Calculated properties

1. MgZn3O4 (Pm-3m): PBEsol ω_max(Γ) of the simulation cell 475.9 cm^-1, mixing energy relative to MgO and ZnO in the Fm-3m structure -5.763 meV atom⁻¹
2. W (wolfram) (Im-3m, #229): PBEsol ω_max(Γ) of the simulation cell 181.2 cm^-1, ν_H 0.293, isotropic aggregate V_P 5.251 km/s, transverse acoustic velocity v_T in polycrystalline form 2.842 km/s, Debye temperature (elastic) 376.9 K [measured: Poisson's ratio 0.28 (polycrystal, 295 K), longitudinal speed of sound 5410 m/s (polycrystal, drawn), transverse speed of sound 2.9 km/s, Debye temperature 400 K (bcc)]
3. Pb3Sr (Pm-3m, #221): PBEsol ω_max(Γ) of the simulation cell 129.1 cm^-1, alloy formation energy referenced to the Fm-3m phases of strontium and lead -383.2 meV atom⁻¹